Q: What does HSE06 give for Cu3GaF8 (space group C2)?
A: The calculated Eg is 0.0 eV.

Task: estimate the r2SCAN result for SrPd2Al3 (space group P6/mmm).
Answer: mean atomic volume 19 Å³/atom

Q: What does r2SCAN give for CaIr2Si (space group I4_1/amd)?
A: The g(EF) is 0.36 per eV per atom.

Q: What does r2SCAN+U give for Ca2VO4 (space group Pbam)?
A: The n(V 3d) per atom summed over filled states is 2.9, the vanadium 3d band centre (filled states only, valence band top at zero) is -3.18 eV, the n(O 2p) per atom summed over filled states is 5.2 and the oxygen 2p band centre (filled states only, valence band top at zero) is -3.08 eV.

Q: What does r2SCAN+rVV10 shifted to the HSE06 gap give for C15H9BrN2O3S (space group P-1)?
A: The refractive index n (λ → ∞) is 1.94, the electronic contribution to the dielectric constant is 3.75, the refractive index at 589 nm is 2.05, the long-wavelength Δn is 0.359, the birefringence at a wavelength of 589 nm is 0.432 and the Vd is 9.6.

Q: What does r2SCAN give for Y5AgZn2 (space group I4/mcm)?
A: The first-neighbor distance r(Zn–Zn) is 2.51 Å, the Y–Zn nearest-neighbor distance is 2.94 Å and the Y–Ag nearest-neighbor distance is 3.15 Å.

Task: estimate the r2SCAN+rVV10 result for C14H14IN3O3S (space group P-1).
Answer: energy offset between the first and second valence bands 0.04 eV

Q: What does r2SCAN+rVV10 shifted to the HSE06 gap give for Ag3InGa8Se14 (space group Cm)?
A: The calculated energy difference ΔE (absorption onset minus band gap) is 0.14 eV, the direct absorption onset at α = 10 μm⁻¹ is 2.96 eV, the α at 589 nm (direct transitions only) is 0.00 per μm and the maximum theoretical PV efficiency for a 0.5-micrometer-thick absorber (direct absorption only) is 9.3 %.

Q: What does r2SCAN give for Mg2RhGe2 (space group P4/mbm)?
A: The electric field gradient Vzz at Mg is -0.26 ×10²¹ V/m², the quadrupole asymmetry parameter for magnesium is 0.01, the Mg quadrupolar coupling constant CQ (absolute value) is 1.24 MHz, the highest NQR transition frequency for Mg is 0.371 MHz, the electric field gradient Vzz at Rh is 6.76 ×10²¹ V/m² and the quadrupole asymmetry parameter for rhodium is 0.00.

Q: What does r2SCAN give for WNi2Rh6 (space group C2/m)?
A: The mean atomic volume is 13 Å³/atom.

Task: estimate the r2SCAN result for fcc Pb.
Answer: C11 51.5 GPa, C12 40.8 GPa and C44 17.2 GPa
Measurements on it find a C11 of 49.5 GPa (at room temperature, on a single crystal), a C12 of 40.9 GPa (fcc, single crystal, 298 K) and a C44 of 14.4 GPa (single crystal, 293 K, adiabatic, vibrating rod resonance).

Task: estimate the r2SCAN+rVV10 result for CsLi2As (space group Pmmn).
Answer: electron density-of-states effective mass 0.28 mₑ, effective density of states in the conduction band at 300 K 3.7e+18 cm⁻³, E_CB2 − E_CB1 0.44 eV, mh 0.60 mₑ, m*_DOS,h 1.6 mₑ and valence-band effective DOS at 300 K 4.9e+19 cm⁻³

Task: estimate the HSE06 result for TlYHgF6 (space group P312).
Answer: calculated Eg 4.3 eV

Q: What does r2SCAN+rVV10 give for CuSbS2 (space group Pnma)?
A: The mean atomic volume is 22 Å³/atom.
As measured, it has a volume of 20.70 Å³/atom (diffraction).

Q: What does r2SCAN+rVV10 give for SrCaN (space group P2_1/m)?
A: The electric field gradient Vzz at Sr is 2.52 ×10²¹ V/m², the quadrupole asymmetry parameter for strontium is 0.46, the Sr quadrupolar coupling constant CQ (absolute value) is 18.6 MHz, the highest NQR transition frequency for Sr is 3.04 MHz, the electric field gradient Vzz at Ca is 1.54 ×10²¹ V/m² and the quadrupole asymmetry parameter for calcium is 0.73.

Q: What does GW (G0W0@r2SCAN) give for LaFe3(BO3)4 (space group R32)?
A: The calculated Eg is 3.8 eV.

Q: What does r2SCAN+rVV10 give for CdSb6S8I4 (space group P-1)?
A: The convex hull distance ΔE_hull is 0.0 meV/atom, the atomization energy per atom is 2.96 eV atom⁻¹, the D_calc is 4.89 g/cm3 and the formation energy E_f calculated with spin–orbit coupling (SOC) is -0.395 eV atom⁻¹.
As measured, CdSb6S8I4 (triclinic) has a density of 4.86 g/cm³ (calculated from X-ray cell).

Q: What does r2SCAN give for Ac2CuAlO6 (space group P4/mmm)?
A: The electron density-of-states effective mass is 1.9 mₑ, the effective density of states in the conduction band at 300 K is 6.7e+19 cm⁻³, the energy offset of the next same-spin conduction band is 0.87 eV, the mh is 0.47 mₑ, the m*_DOS,h is 2.2 mₑ and the valence-band effective DOS at 300 K is 8e+19 cm⁻³.

Task: estimate the r2SCAN result for Y4PdPt5 (space group C2/m).
Answer: D(EF) with spin-orbit interaction 0.55 per eV per atom

Task: estimate the r2SCAN result for Ca6Ag2S (space group P21/c).
Answer: average Bader volume of Ca 20.0 Å³, average Bader volume of Ag 65.0 Å³ and average Bader volume of S 33.8 Å³

Task: estimate the r2SCAN shifted to the HSE06 gap result for K2Li2PbO4 (space group C2/m).
Answer: 589 nm index of refraction with vibration direction nearly normal to (001) 1.91, b-axis refractive index at 589 nm 1.97 and RI at 589 nm (vibration direction 8° from a) 2.02

Q: What does r2SCAN give for RhZnGe (space group P4/nmm)?
A: The C11 is 173 GPa, the C12 is 171 GPa, the C13 is 109 GPa, the C33 is 253 GPa, the C44 is 69.9 GPa and the C66 is 123 GPa.

Task: estimate the r2SCAN+rVV10 result for AuSbTe (space group C2/c).
Answer: hole effective mass at 29° from the c axis 0.18 mₑ, effective hole mass parallel to b 0.21 mₑ and hole effective mass mh* at 29° from the (100) normal 0.45 mₑ

Q: What does r2SCAN give for Hf5Co2In4 (space group Pbam)?
A: The mean atomic volume is 19 Å³/atom.